DFT results

With HSE06+BSE, we obtain for tetragonal AlLaBaO<sub>4</sub> (I4mm, No. 107) a refractive index n at 589 nm with electron-hole interaction of 2.119.
Calculations on rhombohedral Mg<sub>6</sub>S<sub>5</sub>Te (R3, No. 146) with HSE06+BSE yield a refractive index n at 589 nm with electron-hole interaction of 2.291.
With G0W0+BSE, we obtain for GaBN2 (P3m1) (-2% biaxial strain in the (0001) plane) a refractive index n at 589 nm with electron-hole interaction of 2.371.
Calculations on tetragonal magnesium orthogermanate (Mg<sub>2</sub>GeO<sub>4</sub>) (I4/mmm, No. 139) (under 16 GPa) with HSE06+BSE yield a refractive index n at 589 nm with electron-hole interaction of 1.850. Measurements on Mg2GeO4 (Fd-3m) at ambient pressure find a refractive index of 1.769 (powder, at 589 nm, grain immersion in white light).
Calculations on kyanite (Al<sub>2</sub>SiO<sub>5</sub>) ((100) biaxial strain, ε = -1.2%) with HSE06+BSE yield a refractive index n at 589 nm with electron-hole interaction of 1.749. In the lab, unstrained Al2SiO5 (kyanite, triclinic, P-1) shows a refractive index of 1.722 (at 589 nm, single value for biaxial crystal).
Calculations on orthorhombic magnesium gallate (MgGa<sub>2</sub>O<sub>4</sub>) (Cmce, No. 64) with HSE06+BSE yield a refractive index n at 589 nm with electron-hole interaction of 1.923. As measured, MgGa2O4 (spinel, Fd-3m) has a refractive index of 1.869 (single crystal, at 800 nm, ellipsometry).
With HSE06+BSE, we obtain for trigonal actinium oxide (Ac<sub>2</sub>O<sub>3</sub>) (P-3m1, No. 164) a refractive index n at 589 nm with electron-hole interaction of 2.186.
With G0W0+BSE, we obtain for monoclinic CaGe<sub>4</sub>O<sub>9</sub> (C2, No. 5) ((010) biaxial strain, ε = +1%) a refractive index n at 589 nm with electron-hole interaction of 1.859.